Simulation summary

- copper silver gallium oxide (CuAgGa2O4) (P2/m): GGA-PBEsol ΔH_f -1.4 eV per atom
- intermetallic CoAgSn4 (P4/mmm): LDA ΔH_f -0.1 eV per atom
- SrCaMgPSb (Cmc21): r2SCAN+D3(BJ)-ATM+SOC ΔH_f -1.2 eV per atom
- BaAuSn (P-6m2): GGA-PBEsol (remark: doubtful: it relaxed to a cell whose proportions differ from the given one's by over 8%) ρ × λ (directional average) 23.50 10⁻¹⁶ Ω m², ab-plane ρ × λ 35.03 10⁻¹⁶ Ω m², c-axis resistivity–mean free path product 14.17 10⁻¹⁶ Ω m², VRH Poisson's ratio 0.302, polycrystalline longitudinal sound velocity 2.808 km s⁻¹, transverse acoustic velocity v_T in polycrystalline form 1.497 km s⁻¹
- intermetallic Sc3Ir2Ag (Cmmm): vdW-DF-cx theoretical E_g 0.0 eV
- barium cadmium telluride (Ba4CdTe5) (I4/mmm): GGA-PBEsol (remark: without LO-TO splitting) highest optical phonon frequency at Γ 157 cm-1
- LiNbCu4 (F-43m): r²SCAN volumetric mass density 7.477 g cm⁻³, nearest-neighbor distance averaged over all atoms 2.538 Å, a-axis length 6.801 Å, Li-site bond length averaged over the 16 nearest neighbours 2.850 Å
- ordered GeSe0.75Te0.25 (Cmmm): LDA modulus of rigidity (Hill average) 50.02 GPa, aggregate Young's modulus Y (VRH) 120.0 GPa, VRH Poisson's ratio 0.199, polycrystalline longitudinal sound velocity 4.654 km s⁻¹, transverse acoustic velocity v_T in polycrystalline form 2.853 km s⁻¹, elastic Debye temperature θ_D 334.0 K
- intermetallic BaPdInAl2 (I4mm): rev-vdW-DF2 V/N 24 Å³/atom
- magnesium vanadium iodide (MgVI4) (R-3m), ε_[11-20] = +1.2%, uniaxial: PET-OMat-S+D3(BJ) (machine-learned potential) (remark: without LO-TO splitting) highest optical phonon frequency at Γ 285 cm-1
- ordered Zr0.25Ti0.75Au (P4mm): PET-MAD-S 1.6 (machine-learned potential) (remark: without LO-TO splitting) highest optical phonon frequency at Γ 264 cm-1
- intermetallic MnNi7 (Fm-3m): GGA-PBEsol electronic density of states near the Fermi level (within about 0.2 eV) 1.245 states/eV per atom, spin polarization near the Fermi level -55.18 %, highest spin magnetic moment among all atomic sites 3.162 Bohr magnetons
- cadmium mercury zinc sulfide (CdHgZn4S6) (P3m1): Stillinger-Weber (force field) softest optical mode frequency at q = 0 (negative if unstable) 36.10 cm-1
- MgPb2SnTe4 (P2/m): GGA-PBEsol modulus of rigidity (Hill average) 25.40 GPa, aggregate Young's modulus Y (VRH) 64.42 GPa, VRH Poisson's ratio 0.268, polycrystalline longitudinal sound velocity 3.347 km s⁻¹, transverse acoustic velocity v_T in polycrystalline form 1.883 km s⁻¹, elastic Debye temperature θ_D 198.7 K
- SrB2SiS6 (P1), on the lattice of BaB2SiS6: GW (G0W0 from HSE06) theoretical direct band gap 4.659 eV
- monoclinic BaBiO3 (C2/m): HSE12s V/N 16 Å³/atom; vs lab value: volume = 16.51 Å³/atom (diffraction)